Computed values

Calculations on Ta3Nb3C4 [Amm2] with r²SCAN yield a mean Ta–neighbor distance (4 nearest neighbors) of 2.379 Å.
As measured, unstrained Sn3SSe5 (alloy, P-3m1) has an optical gap of 1.41 eV (300 K, piezoreflectance). With RS-DDH, we obtain for Sn3SSe5 [R3] (+1.2% shear strain between [1-100] and [11-20]) a computed band gap of 1.38 eV.
Calculations on monoclinic Se₃Sn₂TeZn₂ [C2] with r²SCAN (remark: doubtful: it relaxed to a cell whose proportions differ from the given one's by over 8%) yield a frequency of the lowest Γ-point optical mode (negative values denote imaginary frequencies) of 46.04 cm^-1, an average high-frequency dielectric constant of 10.70 and a direction-averaged n(0) of 3.270.
Experimentally, Cu2CdGeSe4 (Pmn21) has a highest zone-centre phonon of 277 cm⁻¹ (powder, 295 K, micro-Raman). Calculations on stannite copper cadmium germanium selenide with r²SCAN (remark: without LO-TO splitting) yield a highest Γ-point phonon frequency of 264 cm^-1.